Simulation summary

According to r2SCAN, Al₅As₂Cs₂Ru₁₂Zr₉ (P-4m2) has a ΔH_f of -0.72 eV/atom.
At the r2SCAN level, Ga₄S₃Se (R3m) shows a ΔH_f of -0.75 eV/atom.
At the r2SCAN level, O₆OsRa₂ (Fm-3m) shows a ΔH_f of -2.04 eV/atom.
At the r²SCAN+rVV10 level, Ba₄Bi₂S₇ (R-3m) shows a ΔH_f of -1.61 eV/atom.
At the r2SCAN level, Cu₅KS₃ (Cmcm) shows a ΔH_f of -0.44 eV/atom.
At the r2SCAN level, BrClF₈Rb₂ (Immm) shows a ΔH_f of -1.64 eV/atom.
According to r²SCAN+U, Ba₂NbNiO₆ (R-3m) has a ΔH_f of -2.69 eV/atom.
At the r2SCAN level, In₄O₈Ti (R3) shows a ΔH_f of -2.13 eV/atom.
According to r2SCAN, Sr3La5Al8O24 (Pm-3m) has a ΔH_f of -3.33 eV/atom.
At the r2SCAN level, Li₂MgS₈TiZn₄ (P-4) shows a ΔH_f of -1.20 eV/atom.
According to r²SCAN+rVV10, NbMo3O11 (Cm) has a ΔH_f of -2.28 eV/atom.
According to r2SCAN, FeTi₂Zn₂ (I4/mmm) has a ΔH_f of -0.17 eV/atom.
At the r2SCAN level, FeHg₃Mn₃PdRh₄ (Pmm2) shows a ΔH_f of -0.27 eV/atom.
At the r2SCAN level, Ca₂GeN₂ (P4₂/mbc) shows a ΔH_f of -0.97 eV/atom.
According to r2SCAN, AgBa₃O₆Sb (R-3c) has a ΔH_f of -2.28 eV/atom.
At the r2SCAN level, I₅Mg₄P (P2₁/m) shows a ΔH_f of -1.08 eV/atom.
At the r2SCAN level, InNb₂O₅ (Pnma) shows a ΔH_f of -2.44 eV/atom.
At the r2SCAN level, CuNiSb₂ (Pnnm) shows a ΔH_f of -0.10 eV/atom.
At the r²SCAN+rVV10 level, Au₂S₃Si (P-1) shows a ΔH_f of -0.35 eV/atom.
According to r2SCAN, PrRuGe (P4/nmm) has a ΔH_f of -0.71 eV/atom.
At the r2SCAN level, PrFeSi (P4/nmm) shows a ΔH_f of -0.47 eV/atom.
At the r2SCAN level, N₅Sc₂Ti₂Zr (R3m) (no spin) shows a ΔH_f of -2.03 eV/atom.
At the r²SCAN+rVV10 level, Bi₂Ge₃O₉ (P6₃/m) shows a ΔH_f of -1.70 eV/atom.
In experiments on Se2Sn (P-3m1), the formation enthalpy is -120 kJ/mol (298 K, thermochemical tables). At the r²SCAN+rVV10 level, Se₂Sn (P-1) shows a ΔH_f of -0.41 eV/atom.
At the r²SCAN+rVV10 level, Cl₂Cs₂K₂PdTe₂ (Pbam) shows a ΔH_f of -1.54 eV/atom.
According to PBEsol, AlGa₃Ni₄ (Im-3m) has a ΔH_f of -0.48 eV/atom.
According to r²SCAN+rVV10, Ge₂₀Sn₃ (Pm-3n) has a ΔH_f of 0.08 eV/atom.
According to r²SCAN+rVV10, HfTiS6 (Pm) has a ΔH_f of -1.27 eV/atom.
According to r²SCAN+U+rVV10, MnO₅S (C2/c) has a ΔH_f of -1.50 eV/atom.
According to r2SCAN, ZrSnTe (P4/nmm) has a ΔH_f of -0.78 eV/atom.
At the r2SCAN level, AlB₆Ga₅O₁₈ (P-3) shows a ΔH_f of -2.44 eV/atom.
At the r2SCAN level, BLiS₄Zn₂ (I-42m) shows a ΔH_f of -0.94 eV/atom.